Simulation summary

compound & symmetry & case & theory & remark & result & experiment \\
\hline
Hf2ZrVN4 & Pmmm & - & r²SCAN & - & density of states within about 0.2 eV of the Fermi level 0.264 states/eV per atom; spin polarisation near the Fermi level -8.15 %; largest spin moment on one atom 1.950 μB & - \\
In2GaNSb2 & P3m1 & +3% biaxial strain in the (11-20) plane & PET-OMat-S (machine-learned potential) & - & energy relative to the unstrained cell 10.32 meV/atom; mean in-plane stress, positive in tension 1.900 GPa & - \\
ZnPbPAs & R3m & - & r²SCAN & without LO-TO splitting & highest zone-center phonon frequency 282 cm⁻¹ & - \\
rhombohedral barium bismuth oxide & - & uniaxial strain ε = +1.6% along [0001] & PET-OMat-S (machine-learned potential) & - & volume 17.4 Å³ per atom & unstrained BaBiO3 (R-3): volume = 16.58 Å³/atom (diffraction) \\
monoclinic Cs2GeSeTe & P21/m & - & DD-RSH-CAM & - & calculated band gap 1.80 eV & - \\
tetragonal Sc2Zr2Ag & I4/mmm & - & r²SCAN & - & resistivity times mean free path, ρλ (along c) 15.42 10⁻¹⁶ Ω m² & - \\
BiSbS3 & P21/m & - & PET-OMAD-S (machine-learned potential) & without LO-TO splitting & highest zone-center phonon frequency 312 cm⁻¹ & - \\
hexagonal Ti2PtPdGa2 & P-6m2 & - & GGA-PBEsol & - & lattice constant a 4.370 Å; lattice constant c 5.392 Å; density 9.996 g/cm³; mean distance to the nearest neighbour 2.577 Å; shortest distance from Ti to its first shell of neighbours 2.685 Å; longest distance from Ti to its first shell of neighbours 2.863 Å & - \\